DFT results

Q: What does HSE06 give for WN2 [P-6m2, no. 187]?
A: The volume per atom is 9.4 Å3/atom.
In experiments on WN2 (R-3m), the volume is 13.18 Å³/atom (diffraction).

Q: What does r²SCAN give for RhTa3 [Pm-3n, no. 223]?
A: The a-axis lattice constant is 5.138 Å, the mass density is 15.81 g/cm^3, the mean nearest-neighbour distance is 2.645 Å and the mean interatomic distance between rhodium and its 12 nearest neighbouring atoms is 2.872 Å.

Q: What does GAM give for Ni6WCr [P4/mmm, no. 123] (superlattice with 1/1 periodicity)?
A: The density of states within about 0.4 eV of the Fermi energy is 1.648 states/eV per atom.

Q: What does LDA give for NiAs-type AlP [P63/mmc, no. 194]?
A: The density of states within about 0.4 eV of the Fermi energy is 0.200 states/eV per atom, the G_VRH is 51.16 GPa, the Hill-averaged Young's modulus is 133.4 GPa, the elastic tensor component C11 is 182.3 GPa, the elastic tensor component C12 is 74.04 GPa and the elastic tensor component C13 is 77.68 GPa.

Task: estimate the r²SCAN+rVV10 result for Al2CuRuCo [Pmn21, no. 31] (superlattice with 2/2 periodicity).
Answer: density of states within about 0.4 eV of the Fermi energy 0.582 states/eV per atom, near-E_F spin polarization -37.78 % and maximum spin magnetic moment on a single atom 1.400 Bohr magnetons

Q: What does r²SCAN give for Y4O [C2/c, no. 15]?
A: The a-axis lattice constant is 11.76 Å, the b is 5.288 Å, the lattice parameter c is 10.46 Å, the mass density is 4.253 g/cm^3, the mean nearest-neighbour distance is 2.194 Å and the conventional unit cell angle β is 116.8 deg.

Q: What does r²SCAN give for VWNi8 [Pmmm] (1 + 1 superlattice)?
A: The volume per atom is 11.2 Å3/atom.

Q: What does r²SCAN give for Fe2Ta3 [I4/mmm, no. 139]?
A: The formation enthalpy is 0.01 eV/atom.

Task: estimate the PBEsol result for GaAlCo2Sc [Cmme, no. 67] (superlattice with 2/2 periodicity).
Answer: volume per atom 14.8 Å3/atom

Task: estimate the PET-OMat-S+D3(BJ) (machine-learned potential) result for Cd2HgMgSe4 [P2221, no. 17] (superlattice with 2/2 periodicity).
Answer: G_VRH 14.21 GPa, Hill-averaged Young's modulus 38.87 GPa, Poisson's ratio (Voigt–Reuss–Hill average) 0.368, longitudinal wave velocity of the polycrystalline aggregate 3.468 km s⁻¹, transverse wave speed c_T in a polycrystalline solid 1.587 km s⁻¹ and Θ_D (elastic) 175.0 K

Task: estimate the MACE-MPA-0 (machine-learned potential) result for AuSrAs [P63/mmc, no. 194].
Answer: formation enthalpy -0.93 eV/atom

Q: What does BLYP give for ZrTiMn2Co2 [P-4m2] (2 + 2 superlattice)?
A: The density of states within about 0.4 eV of the Fermi energy is 1.269 states/eV per atom, the near-E_F spin polarization is -6.53 % and the maximum spin magnetic moment on a single atom is 0.985 Bohr magnetons.